Simulation summary

formula & symmetry & system & measured & method & atomic volume [Å³ per atom] \\
\hline
In3Al4P4As3 & R3m, rhombohedral & P = 3 GPa & - & DFT (r2SCAN) & 22.8 \\
intermetallic Ta4RhFe3 & P4/mmm, tetragonal & - & - & hybrid DFT (HSE06) & 15.2 \\
hollandite TiO2 & I4/m, tetragonal & - & TiO2 (P42/mnm): volume 10.41 Å³/atom (diffraction) & rigid-ion Morse (force field) & 13.0 \\
PbH3Br & Cmc2_1, orthorhombic & P = 2.5 GPa & - & r²SCAN+D3(BJ) & 16.7 \\
La2Y3ScO9 & P3m1 & - & - & DFT (r2SCAN) & 14.1 \\
intermetallic Fe3Pd5 & P4/mmm, tetragonal & [100] axis strained uniaxially by -0.8% & - & PET-OMat-S (machine-learned potential) & 14.1 \\
C26H12Br4GaS14 & P2_1/m, monoclinic & -1.6% equibiaxial strain in (001) & unstrained C26H12Br4GaS14 (P21/m): volume 16.26 Å³/atom (298 K, diffraction) & rVV10 & 15.4 \\
Ca2In & Pnma & -1% biaxial strain in the (001) plane & unstrained Ca2In (Pnma): volume 32.53 Å³/atom (diffraction) & optB88-vdW & 31.0 \\
27H-SiC & P3m1, trigonal & [11-20] axis strained uniaxially by -0.5% & unstrained SiC (R3m): volume 10.33 Å³/atom (diffraction) & hybrid DFT (HSE06) & 10.2 \\
intermetallic Ir2Ga5 & C2/c, monoclinic & - & - & HSE03 & 16.3 \\
Na3LiAl4C4 (sodium lithium aluminum carbide) & P-6m2, hexagonal & - & - & DFT (r2SCAN) & 14.8 \\
intermetallic Mn3Fe2Co & Pm, monoclinic & - & - & PET-OMat-S (machine-learned potential) & 11.1 \\
Cs2Cu2Cd2Se3S & Cm, monoclinic & [100] axis strained uniaxially by +1.5% & - & hybrid DFT (HSE06) & 30.4 \\
Co6Ga5Ge & Cmmm & no spin & - & DFT (PBEsol) & 11.6 \\
CoNiW2P4 & P-3m1 & at 3 GPa & - & PET-OMat-S (machine-learned potential) & 13.2 \\
Nb17O47 (niobium oxide) & P2/m, monoclinic & - & - & MACE-MPA-0 (machine-learned potential) & 15.2 \\